Calculated properties

DFT (PBEsol) run on ordered HgS₀.₅Te₀.₅ [#160] finished: E_form = -0.11 eV/atom
PET-OMat-S (machine-learned potential) run on ordered Si₀.₅Ge₂.₅N₄ [#82] finished: E_form = -0.21 eV/atom
PET-OMAD-S (machine-learned potential) run on BaClBr [#129] finished: E_form = -2.48 eV/atom
SevenNet-l3i5 (machine-learned potential) run on Ba2BiTaO6 [C2/m] finished: E_form = -2.54 eV/atom
optB88-vdW run on niobium tungsten molybdenum selenide (NbW₂MoSe₈) [#44] finished: E_form = -0.64 eV/atom
MACE-MPA-0 (machine-learned potential) run on hexagonal LiO finished: E_form = -1.52 eV/atom; vs experimental value: formation enthalpy = -1.639 eV/atom (298 K)
DFT (LDA) run on indium gallium aluminum nitride (InGaAl₄N₆) [#6] (remark: doubtful: it includes the strain energy of another functional's geometry) finished: E_form = -1.29 eV/atom
DFT (PBEsol) run on ZnSiN₂ [#160] (remark: doubtful) finished: E_form = -0.58 eV/atom
MACE-MPA-0 (machine-learned potential) run on lanthanum yttrium phosphide (LaY₃P₄) [#139] finished: E_form = -1.60 eV/atom
DFT (PBE) run on ZrTiN2 [P4/mmm] finished: E_form = -1.67 eV/atom
DFT (LDA) run on GeSb₂Te₄ [#160] finished: E_form = -0.10 eV/atom; vs experimental value: GeSb2Te4 (phase not stated): formation enthalpy = -92 kJ/mol
PBE+D3(BJ) run on orthorhombic Sr₂Si [#62] finished: E_form = -0.52 eV/atom; vs experimental value: formation enthalpy = -119.1 kJ/mol, or -0.4115 eV/atom (powder, 298 K, Knudsen effusion mass spectrometry and weight loss)